Computed values

When W₃GeSi₅ [Cm] is calculated with DFT (PBE), the DOS within ~0.4 eV of E_F is 0.151 states/eV per atom.

We ran HSE06@PBE on N incorporated on the O sublattice (site 2 of 3) in molybdenum trioxide-II [P2₁/m] (site fraction 1/24) and found that its calculated widest gap in the density of states around E_F is 2.509 eV, its calculated energy gap between occupied and unoccupied states is 2.509 eV, its M_tot per cell is 1 μ_B and its highest spin magnetic moment among all atomic sites is 0.267 μ_B. In the lab, undoped MoO3 (orthorhombic alpha-MoO3, Pnma) shows a band gap of 3.2 eV.

We ran DFT (PBE) on B2 PdAl [Pm3̄m] and found that its E_f is -0.86 eV per atom. Experimentally, PdAl (phase not stated) has a formation enthalpy of -39 kcal/mol (298 K).

We ran DFT (PBEsol) on MgCd3O4 [Pm-3m] and found that its mass density is 7.136 g/cc, its nearest-neighbor distance averaged over all atoms is 2.313 angstrom, its unit cell dimension a is 4.627 angstrom, its average bond length from Mg to its 6 closest atoms is 2.313 angstrom and its average bond length from Cd to its 6 closest atoms is 2.313 angstrom.

We ran DFT (r2SCAN) on the (100) facet of titanium chromium oxide TiCrO₄ [Pmn2₁] (slab thickness = 4.4 Å) and found that its highest spin magnetic moment among all atomic sites is 2.189 μ_B.

We ran DFT (PBEsol) on Hf substituting for Ca in CaMg2 [P63/mmc] (1 in 12) and found that its unit cell dimension a is 6.142 angstrom, its lattice parameter c is 9.892 angstrom, its average bond length at the dopant site (16 nearest neighbors) is 3.528 angstrom and its per-atom volume change ΔV/V_0 is -2.496 %.

We ran HSE06@PBE on an atomically thin sheet of ordered WS₀.₅Se₁.₅ [C2/m] (1 monolayer) and found that its calculated smallest direct gap is 2.125 eV.

When a neutral Pb-site vacancy in a sheet of tin lead oxide Sn₃PbO₄ (supercell size: 32 atoms) is calculated with HSE06@PBE (remark: doubtful), the IP is 5.76 eV.